First-principles data

As<sub>2</sub>P (Cm) by r2SCAN+rVV10 -> average volume per atom 23.0 Å³ per atom
RbCu<sub>2</sub>H<sub>3</sub> (Cmcm) by DFT (r2SCAN) -> average volume per atom 15.7 Å³ per atom
Au<sub>2</sub>InSn (Pm) by DFT (r2SCAN) -> average volume per atom 21.8 Å³ per atom
HfNb<sub>3</sub>V<sub>8</sub> (P3m1) by DFT (r2SCAN) -> average volume per atom 15.3 Å³ per atom
CmBr<sub>4</sub> (P-1) by r2SCAN+rVV10 -> average volume per atom 32.7 Å³ per atom
NaNpI<sub>4</sub> (C2/m) by r2SCAN+rVV10 -> average volume per atom 40.8 Å³ per atom
KAuSe<sub>3</sub> (C2/c) by r2SCAN+rVV10 -> average volume per atom 28.2 Å³ per atom
LaPdGa<sub>4</sub> (Cmcm) by DFT (r2SCAN) -> average volume per atom 19.3 Å³ per atom
CaMgAg (Cmcm) by DFT (r2SCAN) -> average volume per atom 24.9 Å³ per atom
NbNi<sub>3</sub>Au<sub>2</sub> (Cmmm) by DFT (r2SCAN) -> average volume per atom 13.9 Å³ per atom
PtAgZn<sub>2</sub> (P4/mmm) by DFT (r2SCAN) -> average volume per atom 14.9 Å³ per atom
Mg<sub>2</sub>FePt<sub>9</sub> (P4/mmm) by DFT (r2SCAN) -> average volume per atom 15.0 Å³ per atom
Hg<sub>2</sub>CdO<sub>2</sub>(SeO<sub>4</sub>) (P-1) by DFT (r2SCAN) -> average volume per atom 15.6 Å³ per atom; vs measured: volume = 15.30 Å³/atom (diffraction)
Cs<sub>2</sub>Mg<sub>3</sub>VF<sub>12</sub> (C2/m) by r2SCAN+U -> average volume per atom 15.3 Å³ per atom
TaVRh<sub>6</sub> (P4/mmm) by DFT (r2SCAN) -> average volume per atom 13.9 Å³ per atom
IrPd<sub>2</sub>Zn<sub>3</sub>Ga<sub>3</sub> (P-62m) by DFT (r2SCAN) -> average volume per atom 14.8 Å³ per atom
Rb<sub>2</sub>TlRhF<sub>6</sub> (Fm-3m) by DFT (r2SCAN) -> average volume per atom 18.8 Å³ per atom
La<sub>2</sub>Fe<sub>2</sub>Ni<sub>15</sub> (R-3m) by DFT (r2SCAN) -> average volume per atom 12.9 Å³ per atom
Ra<sub>2</sub>La<sub>2</sub>MnW<sub>2</sub>O<sub>12</sub> (R-3m) by r2SCAN+U -> average volume per atom 14.1 Å³ per atom
Mg<sub>2</sub>Ir<sub>3</sub>Ge (R-3m) by DFT (r2SCAN) -> average volume per atom 16.1 Å³ per atom
Sr<sub>2</sub>PdZn<sub>5</sub> (Cmcm) by DFT (r2SCAN) -> average volume per atom 21.1 Å³ per atom
C<sub>11</sub>H<sub>6</sub>ClO<sub>3</sub>P (P-1) by r2SCAN+rVV10 -> average volume per atom 11.0 Å³ per atom; vs measured: volume = 11.48 Å³/atom (143 K, diffraction)
C<sub>10</sub>H<sub>8</sub>O<sub>2</sub> (P-1) by r2SCAN+rVV10 -> average volume per atom 9.2 Å³ per atom; vs measured: volume = 9.27 Å³/atom (295 K, diffraction)
ScTa<sub>5</sub>Ru<sub>6</sub> (Cmmm) by DFT (r2SCAN) -> average volume per atom 15.8 Å³ per atom